DFT results

Task: estimate the DFT-r2SCAN result for neutral V_{Li} (site 3 of 3) in Li7NbO6 (space group R3) (28-atom supercell).
Answer: theoretical width of the largest electronic gap close to EF 4.059 eV and theoretical E_gap (HOMO-LUMO) 0.000 eV

Task: estimate the DFT-HSE06 result for Hf_{Ba} in Ba2LaO6Ta (space group R-3) (on 1 of 8 sublattice sites).
Answer: theoretical width of the largest electronic gap close to EF 4.086 eV and theoretical E_gap (HOMO-LUMO) 1.033 eV

Task: estimate the DFT-HSE06 result for orthorhombic GeMgN2.
Answer: theoretical width of the largest electronic gap close to EF 4.173 eV and theoretical E_gap (HOMO-LUMO) 4.173 eV
Measurements on GeMgN2 (Pna21) find a band gap of 4.28 eV (film, optical transmittance).

Q: What does DFT-HSE06 give for a neutral In interstitial in In3Ga4AlN8 (space group R3m) (48-atom cell)?
A: The theoretical width of the largest electronic gap close to EF is 0.610 eV and the theoretical E_gap (HOMO-LUMO) is 0.000 eV.

Task: estimate the DSH result for RbNaPtF6 (space group P312).
Answer: theoretical width of the largest electronic gap close to EF 9.378 eV and theoretical E_gap (HOMO-LUMO) 9.378 eV

Q: What does DFT-HSE06 give for Pb_{Zn} in pyrite-type O2Zn (on 1 of 16 sublattice sites)?
A: The theoretical width of the largest electronic gap close to EF is 3.905 eV and the theoretical E_gap (HOMO-LUMO) is 3.905 eV.
In experiments on O2Zn (Pa-3), the band gap is 4.5 eV (nanostructure, optical measurement).

Task: estimate the DFT-r2SCAN result for As substituting for Te (site 2 of 2) in Mg2Cd2STe3 (space group C2) (1 in 12).
Answer: theoretical width of the largest electronic gap close to EF 1.312 eV and theoretical E_gap (HOMO-LUMO) 0.334 eV

Task: estimate the DFT-HSE06 result for a nanosheet of Mo2STe3.
Answer: theoretical width of the largest electronic gap close to EF 1.524 eV and theoretical E_gap (HOMO-LUMO) 1.524 eV

Task: estimate the DFT-HSE06 result for neutral V_{Th} in CuKS3Th (space group Cmcm) (36-atom supercell).
Answer: theoretical width of the largest electronic gap close to EF 1.739 eV, theoretical E_gap (HOMO-LUMO) 0.943 eV, net spin magnetisation per cell 4 μ_B and maximum atom-resolved spin moment 0.362 μ_B
As measured, undoped CuKS3Th (Cmcm) has a band gap of 2.95 eV (optical measurement).

Task: estimate the HSE06+D3(BJ) result for a neutral Sb interstitial in InSbCl6 (space group P312) (24-atom cell) (remark: doubtful: a missing or small moment may come from starting with too little spin, or none).
Answer: theoretical width of the largest electronic gap close to EF 1.795 eV, theoretical E_gap (HOMO-LUMO) 0.000 eV, net spin magnetisation per cell 0.000 μ_B and maximum atom-resolved spin moment 0.000 μ_B

Q: What does DFT-HSE06 give for MgZn5S3Se3 (space group Pm)?
A: The theoretical width of the largest electronic gap close to EF is 2.878 eV and the theoretical E_gap (HOMO-LUMO) is 2.878 eV.

Q: What does rVV10 give for neutral Zr_{Hf} (next to 6 Se) in Hf2S3Se5Zr2 (space group P1) (24-atom supercell)?
A: The theoretical width of the largest electronic gap close to EF is 0.252 eV and the theoretical E_gap (HOMO-LUMO) is 0.252 eV.